Calculated properties

1. Rb2SbCl6 (I41/amd): HSEsol calculated energy gap 0.9 eV
2. SnIBr (Pnma, #62), start: r²SCAN: GW (G0W0@r2SCAN) calculated energy gap 3.5 eV
3. lithium mercury oxide Li2HgO2 (Fddd, #70): HSE06 hybrid DFT calculated energy gap 3.8 eV
4. AlPO4 (P-42m): HSE06 hybrid DFT calculated energy gap 6.9 eV; vs experimental value: AlPO4 (phase not stated): optical gap = 8.1 eV
5. silver nickel fluoride AgNiF3 (Pnma, #62): r2SCAN+U calculated energy gap 2.4 eV
6. Li-Zr-Rh-Sn compound LiZrRhSn (F-43m, #216): r2SCAN meta-GGA calculated energy gap 1.5 eV
7. strontium molybdenum oxide SrMo2O7 (P2/c, #13): r2SCAN meta-GGA calculated energy gap 4.1 eV
8. CuZn2AlTe4 (I-42m): HSE06 hybrid DFT calculated energy gap 2.3 eV
9. Cs2PtO4 (I4/mmm): r2SCAN+rVV10 calculated energy gap 0.6 eV
10. La2CeO5 (Pbam): HSE06 hybrid DFT calculated energy gap 3.7 eV
11. CdSiF6 (R-3, #148): HSE06 hybrid DFT calculated energy gap 7.4 eV
12. AuTe2Br (Cmcm): HSE06 hybrid DFT calculated energy gap 0.6 eV
13. Li2SO4·H2O (P21): DFT (PBE) calculated energy gap 5.6 eV
14. zinc beryllium selenide ZnBe3Se4 (P-43m, #215): DD-r2SCANH with spin-orbit coupling calculated energy gap 3.9 eV
15. Lu3SbO7 (Cmcm, #63): r2SCANh calculated energy gap 4.5 eV
16. KScSi2O5(OH)2 (P21, #4): DD-r2SCANH calculated energy gap 9.0 eV
17. cesium thorium bromide Cs2ThBr6 (Fm-3m, #225): HSE06 hybrid DFT calculated energy gap 5.2 eV
18. calcium hafnium oxide CaHf2O5 (Cmcm, #63): DFT (PBE) calculated energy gap 4.8 eV
19. lithium titanium ruthenium oxide LiTiRuO4 (Imm2, #44): r2SCAN meta-GGA calculated energy gap 0.6 eV
20. Ag2SrSiS4 (I-42m, #121): HSE06 hybrid DFT calculated energy gap 1.7 eV; vs experimental value: band gap = 2.08 eV (tetragonal Ag2BaGeS4 type, powder, diffuse reflectance)
21. sodium iron oxide NaFe3O5 (Pnnm, #58): r2SCAN+U calculated energy gap 1.3 eV
22. sodium copper sulfide NaCuS (Cmcm, #63): HSE06 hybrid DFT calculated energy gap 2.7 eV
23. Zr-Tc compound Zr4Tc (I4/m, #87): DFT (PBE) calculated energy gap 0.0 eV
24. NaGdSiS4 (Pnma): HSE06 hybrid DFT calculated energy gap 3.2 eV